Calculated properties

InB7N8 (Cmm2); PET-OMat-S+D3(BJ) (machine-learned potential) (remark: without LO-TO splitting); highest optical phonon frequency at Γ: 1547 cm⁻¹
ordered Sn₀.₅Si₀.₅S₂ (P4̄m2, tetragonal); LDA (remark: without LO-TO splitting); highest optical phonon frequency at Γ: 592 cm⁻¹
zinc tin nitride (R3̄m, rhombohedral), using the ZnGeN₂ cell parameters; PBE+D3(BJ) (remark: without LO-TO splitting); highest optical phonon frequency at Γ: 670 cm⁻¹
HfVO₄ (P4̄m2, tetragonal); GGA-PBEsol (remark: without LO-TO splitting); highest optical phonon frequency at Γ: 700 cm⁻¹
ordered Si₀.₅Ge₀.₅O₂ (Cmmm, orthorhombic); PET-MAD-S 1.6 (machine-learned potential) (remark: without LO-TO splitting); highest optical phonon frequency at Γ: 889 cm⁻¹
PdAuSn₈ (C222, orthorhombic); PET-MAD-S 1.6 (machine-learned potential) (remark: without LO-TO splitting); highest optical phonon frequency at Γ: 141 cm⁻¹
ordered Y₃Sc₀.₅Al₀.₅N₄ (C2/m, monoclinic); PET-MAD-S 1.6+D3(BJ) (machine-learned potential) (remark: without LO-TO splitting); highest optical phonon frequency at Γ: 615 cm⁻¹
ordered Mg₀.₂Zn₀.₈O (I4̄m2, tetragonal); rigid-ion Morse (force field) (remark: without LO-TO splitting); highest optical phonon frequency at Γ: 683 cm⁻¹
NbCrCN (P3m1, trigonal); MACE-MPA-0 (machine-learned potential) (remark: without LO-TO splitting); highest optical phonon frequency at Γ: 440 cm⁻¹
hafnium germanate (Cmmm, orthorhombic); MACE-MPA-0 (machine-learned potential) (remark: without LO-TO splitting); highest optical phonon frequency at Γ: 763 cm⁻¹
Mg₆O₅S (P2/m, monoclinic); GGA-PBEsol (remark: without LO-TO splitting); highest optical phonon frequency at Γ: 597 cm⁻¹
ordered MnHf₀.₅Ti₀.₅O₃ (R3, rhombohedral); SevenNet-l3i5 (machine-learned potential) (remark: without LO-TO splitting); highest optical phonon frequency at Γ: 730 cm⁻¹
ordered Ge₀.₂₅Si₀.₇₅ (R3̄m, rhombohedral); GFN1-xTB (tight binding) (remark: without LO-TO splitting); highest optical phonon frequency at Γ: 505 cm⁻¹; vs observed: Ge0.25Si0.75 (diamond-type random alloy, Fd-3m): highest zone-centre phonon = 502 cm⁻¹ (film, 300 K, Raman scattering)
RuCo₃ (Cmc2₁, orthorhombic); SevenNet-0 (machine-learned potential) (remark: without LO-TO splitting); highest optical phonon frequency at Γ: 250 cm⁻¹
CdPbSSe (P3m1, trigonal); GGA-PBEsol (remark: without LO-TO splitting); highest optical phonon frequency at Γ: 271 cm⁻¹
Cu2FeSn (Amm2); SevenNet-0 (machine-learned potential) (remark: without LO-TO splitting); highest optical phonon frequency at Γ: 219 cm⁻¹